zinc-blende ZnS (F-43m), at 6 GPa by DFT (r2SCAN) => average volume per atom 18 A^3/atom; vs expt.: ZnS (F-43m) at ambient pressure: volume = 20.51 Å³/atom (diffraction)
PtPdNi2Ge4 (Pm, #6) by DFT (PBE) => formation energy per atom -0.4 eV/atom
VWO4 (Cmmm, #65), keeping the NbWO4 lattice by DFT (PBEsol) => mean nearest-neighbour distance 2.020 Å, average nearest-neighbor distance at the 6-coordinate V site 2.028 Å
hexagonal perovskite rubidium nickel chloride, -1.5% (0001) biaxial strain by DFT (PBE) => largest local magnetic moment (spin contribution) 1.480 μ_B, energy relative to the unstrained structure 1.372 meV per atom, mean in-plane stress (negative in compression) -0.584 GPa; vs expt.: unstrained RbNiCl3 (P63/mmc): ordered moment = 1.2 μB (for Ni, neutron diffraction)
zinc-blende ZnSe (F-43m, #216) by vdW-DF2 => E − EWZ 0.47 meV per atom
Sr2ZrMnO6 (P4/mmm, #123) by DFT (PBE) (remark: not the ground state) => formation energy per atom -2.7 eV/atom
Zr4PtZn (C2/m, #12) by PW91 => average DOS within approximately ±0.2 eV of the Fermi level 0.707 states/eV per atom
MoN2 (P63/mmc) by DFT (PBEsol) => Hill-averaged shear modulus GH 219.5 GPa, isotropic Young's modulus in the Voigt–Reuss–Hill (VRH) scheme 545.8 GPa, elastic constant C11 549.2 GPa, elastic constant C12 189.2 GPa, elastic constant C13 207.6 GPa
Hg2SSe (R3m, #160), keeping the Cd2SSe lattice by DFT (PBEsol) => lowest ω_opt(Γ) (< 0 if imaginary) 18.20 cm⁻¹
chromium nitride (I4/mmm, #139), +1.2% (100) biaxial strain by DFT (PBEsol) => average volume per atom 9 A^3/atom; vs expt.: unstrained CrN (Fm-3m): volume = 8.92 Å³/atom (diffraction)
MgY2SnS6 (P-6m2, #187) by DFT (PBE) => average volume per atom 25 A^3/atom
La2Pd3IrPb4 (P4mm) by DFT (PBE) => formation energy per atom -0.4 eV/atom